DFT-PBEsol run on Ti₂Ni₂AlSb [R3m, no. 160], (0001) biaxial strain, ε_∥ = +1.6%, ε_⊥ = 0 finished: strain energy E_s = 7.606 meV per atom, mean in-plane stress (negative in compression) = 4.921 GPa
DFT-PBEsol run on Ga₂Al₂PAs₃ [P4̄m2, no. 115] (remark: without LO-TO splitting) finished: top zone-centre optical mode = 417 1/cm
DFT-PBE run on Bi₂ScSbTe₆, two-dimensional crystal (remark: doubtful) finished: conduction band minimum below the vacuum level = 4.06 eV
DFT-r2SCAN run on ordered GeS₀.₂₅Se₁.₇₅ [C2, no. 5], (010) biaxial strain, ε_∥ = +1.5%, ε_⊥ = 0 (remark: doubtful) finished: m_h* (harmonic average over directions) = 0.558 m_0
DFT-PBE run on Ti₂HgO₂ [P4mm, no. 99] finished: crystallographic density D_x = 6.048 g cm⁻³, average nearest-neighbor distance = 2.163 Å, a = 3.917 Å, ⟨d_NN⟩ (O site, 4-fold coordination) = 2.015 Å
DFT-r2SCAN run on GeSe, two-dimensional crystal, in-plane ε_xx = ε_yy = +0.5% finished: calculated E_g = 2.58 eV
mBJ run on ScGe₂TaO₆ [Fm3̄m, no. 225] (remark: doubtful) finished: m_h* (harmonic average over directions) = 1.742 m_0
PET-MAD-S 1.6 (machine-learned potential) run on cubic CsSnI₃, biaxial ε_∥ = -2.4%, (111) plane finished: strain energy E_s = 3.736 meV per atom, mean in-plane stress (negative in compression) = -0.531 GPa
DFT-PBE run on K₂TaBiO₆ [P4/mmm, no. 123] (remark: doubtful) finished: DOS within ~0.2 eV of E_F = 0.221 states/eV per atom
rev-vdW-DF2 run on AlBN₂ [P6̄m2, no. 187] finished: a = 2.875 Å, c = 20.78 Å, crystallographic density D_x = 2.205 g cm⁻³, average nearest-neighbor distance = 1.660 Å
DFT-HSE06 run on cubic perovskite KNiF₃, biaxial ε_∥ = +1.5%, (001) plane finished: magnetic moment = 0.00 μB/atom
DFT-PBE run on CoPd₃Fe₂ [Amm2, no. 38] finished: DOS within ~0.2 eV of E_F = 1.018 states/eV per atom, degree of spin polarisation around E_F = -74.05 %, maximum local spin moment = 2.965 μ_B
SevenNet-l3i5 (machine-learned potential) run on Sr₂ZrHfO₆ [Pmm2, no. 25] (remark: without LO-TO splitting) finished: top zone-centre optical mode = 746 1/cm
HSE06@PBE run on MoSSe, two-dimensional crystal finished: calculated min. direct gap = 1.996 eV
PBE+U run on CdMn3V4O12 [C2/m] finished: maximum local spin moment = 4.530 μ_B
DFT-r2SCAN run on TiAl [R3̄m, no. 166] finished: DOS within ~0.2 eV of E_F = 1.039 states/eV per atom, avg. Fermi velocity v_F = 2.909 10⁵ m/s
rev-vdW-DF2 run on In₃GaTe₂Se₂ [P3m1, no. 156], biaxial ε_∥ = +0.8%, (0001) plane finished: strain energy E_s = 0.847 meV per atom, mean in-plane stress (negative in compression) = 0.533 GPa
DFT-HSE06 run on Sc₂GaAlO₆ [P6̄m2, no. 187], under 12 GPa finished: calculated min. direct gap = 5.822 eV
PBE0@PBE run on CdZn₂Te₃ [P6₃mc, no. 186] finished: calculated min. direct gap = 2.449 eV
DFT-PBE run on ZnGePAs [R3m, no. 160], (0001) biaxial strain, ε_∥ = +2%, ε_⊥ = 0 finished: DOS within ~0.2 eV of E_F = 0.233 states/eV per atom, avg. Fermi velocity v_F = 4.129 10⁵ m/s, strain energy E_s = 8.035 meV per atom, mean in-plane stress (negative in compression) = 2.885 GPa
EAM (force field) run on Fe6CoPt [P4/mmm], -3% uniaxial strain along [110], other dimensions held finished: strain energy E_s = 9.119 meV per atom, stress along the uniaxial loading direction (positive for tension) = -8.535 GPa
PBE+D3(BJ) run on SiS₂ [P2₁/c, no. 14] finished: low-frequency dielectric constant = 6.2
DFT-PBEsol run on SnPbSe₂ [P4/nmm, no. 129] finished: frequency of the lowest Γ-point optical mode (negative values denote imaginary frequencies) = 29.70 1/cm
GW (G0W0@PBE) run on 1T-SnSSe, biaxial ε_∥ = -1.6%, (0001) plane finished: calculated E_g = 1.30 eV [measured: SnSSe (alloy, P-3m1): band gap 1.59 eV (nanostructure, diffuse reflectance)]